Computed values

Crystal; Space group; System; Theory; Remark; Result; observed
ordered Sc₀.₅In₀.₅N; P4/mmm, No. 123; -; r2SCAN; -; volume 12.0 Å³/atom; -
RuRhAgAl; F-43m, No. 216; Ru-site Fe, site fraction 1/8; LAK; doubtful: it includes the strain energy of another functional's geometry; substitution energy -0.45 eV; -
Fe₂CoNi; P4/mmm, No. 123; -; PBE; doubtful: it includes the strain energy of another functional's geometry; formation energy 0.00 eV/atom; -
fcc Pd; -; (111) facet, 8.9-Å-thick slab; PBEsol; -; work function 5.38 eV; work function 5.55 eV ((111) face)
ZrMoTe₈; P422, No. 89; (100) facet, 12.9-Å-thick slab; PBE; doubtful: it includes the strain energy of another functional's geometry; surface energy 0.14 J/m2; -
diamond cubic Si; Fd-3m; -; GFN1-xTB (tight binding); -; "shear modulus (Hill average) 47.10 GPa; Young's modulus (Hill average) 119.0 GPa; elastic constant C11 129.4 GPa; elastic constant C12 61.35 GPa; elastic constant C44 58.55 GPa; Poisson's ratio (Hill average) 0.264"; shear modulus 67 GPa (diamond, 298 K, in the (111) plane), Young's modulus 169 GPa (diamond, 298 K, in the (111) plane), C11 166 GPa (diamond, ultrasonic wave propagation), C12 63.9 GPa (diamond cubic, single crystal, 300 K, picosecond acoustics phonon imaging), C44 79.5 GPa (diamond cubic, single crystal, 300 K, picosecond acoustics phonon imaging), Poisson's ratio 0.22 (polycrystal, polysilicon)
O3-type NaCrS₂; -; (11-20) facet, 5.3-Å-thick slab; r2SCAN; -; "mean distance to the nearest neighbour 2.410 Å; distance between the film's outermost nuclei 4.176 Å; shortest distance between two atoms 2.244 Å"; -
Ga2PAs; R3m; neutral P interstitial, 32-atom cell, from the pure elements; SevenNet-l3i5+D3(BJ) (machine-learned potential); -; formation energy 2.60 eV; -
CdMgSSe; R3m, No. 160; (11-20) facet, 4.2-Å-thick slab; LDA; -; calculated band gap 2.57 eV; -
NbTi₃Si₄; Pmmm, No. 47; -; PBEsol; -; density of states within about 0.4 eV of the Fermi level 0.581 states/eV per atom; -
ordered Zr₀.₂₅Hf₀.₇₅O₂; Cmmm, No. 65; (010) facet, 6.9-Å-thick slab; PBE; -; surface energy 0.77 J/m2; -
α-SnS; Pnma; sheet, 3 layers; rev-vdW-DF2; -; ionization potential 4.59 eV; SnS (Pnma): ionisation energy 4.71 eV (single crystal, 300 K, XPS)
α-GeTe; R3m, No. 160; (11-20) facet, 10.4-Å-thick slab; PW91; -; ionization potential 4.88 eV; -
TiNb₂Mo₄; Cm, No. 8; neutral Nb-on-Ti antisite defect, 28-atom supercell, elemental reference states; WC; doubtful: it includes the strain energy of another functional's geometry; formation energy -0.03 eV; -
Mo₄S₄SeTe₃; P3m1, No. 156; neutral S vacancy (site 1 of 4), 36-atom supercell, elemental reference states; PBE+D3(BJ); -; formation energy 3.59 eV; -
Ti5VC6; C2/m; -; PBEsol; -; shortest distance between two atoms 2.102 Å; -
BiSc₃Se₂S₄; -; two-dimensional structure; LDA; doubtful; ionization potential 6.96 eV; -
Hf₂S; P6₃/mmc, No. 194; neutral C interstitial defect, 24-atom host supercell, Hf-rich regime; PW91; doubtful: it includes the strain energy of another functional's geometry; formation energy -1.69 eV; -
ordered Ga₀.₅Al₀.₅Sb; Cm, No. 8; (010) facet, 11.0-Å-thick slab; PBE; -; electron affinity 4.07 eV; -
CoNiGeSi₃; R3m, No. 160; (11-20) facet, 3.8-Å-thick slab; SevenNet-0 (machine-learned potential); -; surface energy 1.00 J/m2; -
ordered In₀.₅Ga₁.₅O₃; R3, No. 146; Ga-site Ge (site 1 of 3), site fraction 1/12; MACE-MPA-0 (machine-learned potential); -; substitution energy 1.04 eV; -
InGaAl2P4; P-42m; Pb substituting for In, 1 in 4; LDA; -; substitution energy 1.71 eV; -
Zr₂CSn MAX phase; P6₃/mmc, No. 194; -; r2SCAN; -; density of states within about 0.4 eV of the Fermi level 0.357 states/eV per atom; -
ordered Cs₀.₅Rb₀.₅H; P4/mmm, No. 123; -; SevenNet-0+D3(BJ) (machine-learned potential); -; energy of mixing from CsH and RbH in the Fm-3m structure 5.263 meV/atom; -